formula; space group; system; experimental value; theory; volume [Å³ per atom]
Pt2SnGeSe2; P21; -4.5% biaxial strain in the (001) plane; -; DFT-r2SCAN; 18.7
carbon disulfide (CS₂); #205; -; -; HSE06+D3; 30.7
InS; I4/mmm; -; InS (Pnnm): volume 23.29 Å³/atom (diffraction); DFT-PBEsol; 21.7
magnesium cadmium zinc phosphide MgCdZn₄P₄; #12; -; -; DFT-PBEsol; 17.4
Al1 C2 Hf4 Te1; #187; -; -; DFT-PBEsol; 16.7
Au1 H2 Li1 S2; #6; at a pressure of 9 GPa; -; MACE-MPA-0+D3(BJ) (machine-learned potential); 12.5
tungsten (W); #66; -; W (Im-3m): volume 15.85 Å³/atom (298 K, diffraction); PET-MAD-S 1.6 (machine-learned potential); 16.3
sodium calcium tantalum nitride NaCa₃Ta₄N₈; #166; -; -; DFT-PBEsol; 11.8
TiCo3; Fm-3m; -; TiCo3 (Pm-3m): volume 11.38 Å³/atom (diffraction); DFT (LDA); 11.1
Mg3STe2; Imm2; -; -; DFT-PBEsol; 29.3
neptunium rhodium germanide NpRh₂Ge₂; #139; -; -; DFT-r2SCAN; 17.9
Cl2 Cr1 F4 La1; #139; (001) in-plane biaxial strain of +2%; -; DFT-PBEsol; 23.2
platinum copper silver antimonide Pt₄Cu₃AgSb₈; #164; -; -; DFT-r2SCAN; 20.9
bismuth tantalate (BiTaO₄); #13; -; BiTaO4 (Pnna): volume 13.72 Å³/atom (diffraction); SevenNet-l3i5+D3(BJ) (machine-learned potential); 13.4
C₃H₃BrN₂Se₃; #11; -; -; HSE06+D3; 18.8
Au8Ag; I4/mmm; -; -; DFT-PBEsol; 17.0